Calculated properties

formula, case, expt., method, cell volume per atom [Å³ per atom]
cobalt triantimonide skutterudite, at 0.5 GPa, CoSb3 (Im-3) at ambient pressure: volume = 23.05 Å³/atom (diffraction), DFT (LDA), 22.4